Simulation summary

HfSiO4 (hafnium silicate) (P21/m, monoclinic) was studied in PBEsol, where its formation enthalpy equals -3.1 eV per atom. Experimentally, HfSiO4 (I41/amd) has a formation enthalpy of -2050 kJ/mol (powder, 298 K, drop solution calorimetry).

Within SCAN, Ga4ScAl3P8 (Fmm2, orthorhombic) (remark: doubtful: it includes the strain energy of another functional's geometry) is found to have a formation enthalpy of -0.6 eV per atom.

m-gallium telluride was studied in PET-OMAD-S+D3(BJ) (machine-learned potential), where its formation enthalpy equals -0.3 eV per atom. When it is measured, the formation enthalpy is -78 kJ/mol (298 K, calorimetry).

FePTe3 (C2/m, monoclinic) was studied in rVV10, where its formation enthalpy equals 0.0 eV per atom.

CsRbSnF6 (P3m1, trigonal) was studied in PET-MAD-S 1.6+D3(BJ) (machine-learned potential), where its formation enthalpy equals -3.1 eV per atom.

W4Ta3Mo (Pm, monoclinic) was studied in r2SCAN, where its formation enthalpy equals 0.1 eV per atom.

Within vdW-DF, a sheet of MoSeTe (Cm, monoclinic) (1 ML) (remark: doubtful: it includes the strain energy of another functional's geometry) is found to have a formation enthalpy of -0.2 eV per atom.

B2 TiRu (Pm-3m) was studied in PBEsol (remark: doubtful: it includes the strain energy of another functional's geometry), where its formation enthalpy equals -0.7 eV per atom. Experiment gives it a formation enthalpy of -0.7981 eV/atom (calorimetry).

TaS2 (tantalum disulfide) (R-3m, rhombohedral) was studied in MACE-MPA-0 (machine-learned potential) (remark: doubtful: it includes the strain energy of another functional's geometry), where its formation enthalpy equals -1.0 eV per atom. Experimentally, TaS2 (P63/mmc) has a formation enthalpy of -354 kJ/mol (powder, Kubaschewski's thermochemical tables).

A sheet of TaSnS4 (P2/m, monoclinic) (1 ML) was studied in r2SCAN+D3(BJ), where its formation enthalpy equals -0.8 eV per atom.

Within PBEsol, AuCu3Sn4 (C2/m) is found to have a formation enthalpy of -0.1 eV per atom.

antifluorite potassium hexachlororhenate (Fm-3m, cubic) was studied in SevenNet-0 (machine-learned potential) (remark: not the ground state), where its formation enthalpy equals -1.4 eV per atom. In the lab, it shows a formation enthalpy of -1333 kJ/mol (solution thermochemistry).

Cu2ZnSnSSe3 (P1, triclinic) was studied in LDA (remark: doubtful: it includes the strain energy of another functional's geometry), where its formation enthalpy equals -0.4 eV per atom.

In2Ga3AsSb4 (Cm, monoclinic) was studied in LDA (remark: doubtful: it includes the strain energy of another functional's geometry), where its formation enthalpy equals -0.1 eV per atom.

Within r2SCAN, WCo (P-6m2, hexagonal) (remark: doubtful: it includes the strain energy of another functional's geometry) is found to have a formation enthalpy of 0.4 eV per atom.

In2GaB3N3P3 (P31m, trigonal) was studied in PBE, where its formation enthalpy equals -0.2 eV per atom.

Ta5VN6 (P-6, hexagonal) was studied in r2SCAN, where its formation enthalpy equals -1.3 eV per atom.

Within WC, rock-salt HfC (Fm-3m) (remark: doubtful: it includes the strain energy of another functional's geometry) is found to have a formation enthalpy of -1.0 eV per atom. Experimentally, it has a formation enthalpy of -230.3 kJ/mol, or -1.193 eV/atom (B1, 298 K).

Y2Ga3Al3N8 (Pm, monoclinic) was studied in PET-OMat-S (machine-learned potential), where its formation enthalpy equals -1.0 eV per atom.

A sheet of Nb3S3TeSe2 was studied in r2SCAN, where its formation enthalpy equals -1.0 eV per atom.

Within PBE+D3(BJ), demicheleite-(Cl) (bismuth sulfochloride) (Pnma, orthorhombic) is found to have a formation enthalpy of -0.8 eV per atom. Experiment gives BiSCl (Pnma) a formation enthalpy of -208 kJ/mol (give or take 0.023, at 298 K, from decomposition pressures).

Mn4S5O3 (Pm, monoclinic) was studied in PBEsol (remark: not the ground state), where its formation enthalpy equals -0.9 eV per atom.

Within LAK, KSbS2 (C2/c) (remark: doubtful: it includes the strain energy of another functional's geometry) is found to have a formation enthalpy of -0.9 eV per atom.

NbW2Mo3C6 (P3m1, trigonal) was studied in PET-MAD-S 1.6 (machine-learned potential), where its formation enthalpy equals -0.2 eV per atom.

Na7Al3O8 (P-1, triclinic) was studied in LDA (remark: doubtful: it includes the strain energy of another functional's geometry), where its formation enthalpy equals -2.4 eV per atom.

TiNiGe (Pnma, orthorhombic) was studied in PBEsol, where its formation enthalpy equals -0.7 eV per atom.

FeB-type titanium monosilicide (Pnma, orthorhombic) was studied in BLYP (remark: doubtful: it includes the strain energy of another functional's geometry), where its formation enthalpy equals -0.5 eV per atom. Experimentally, it has a formation enthalpy of -39.2 kcal/mol (orthorhombic).

Within RPBE, Mg2Co (P6222, hexagonal) (remark: doubtful: it includes the strain energy of another functional's geometry) is found to have a formation enthalpy of 0.0 eV per atom.

CsRbAl2As2O7 (Imm2, orthorhombic) was studied in LAK (remark: doubtful: it includes the strain energy of another functional's geometry), where its formation enthalpy equals -2.4 eV per atom.

Within PET-OMAD-S (machine-learned potential), Ga7P4Sb3 (R3, rhombohedral) is found to have a formation enthalpy of -0.2 eV per atom.

SnGe2SiO8 (P-1, triclinic) was studied in PBE (remark: doubtful: it includes the strain energy of another functional's geometry), where its formation enthalpy equals -1.8 eV per atom.

GaI3O9 (P63, hexagonal) was studied in SevenNet-l3i5 (machine-learned potential), where its formation enthalpy equals -0.6 eV per atom.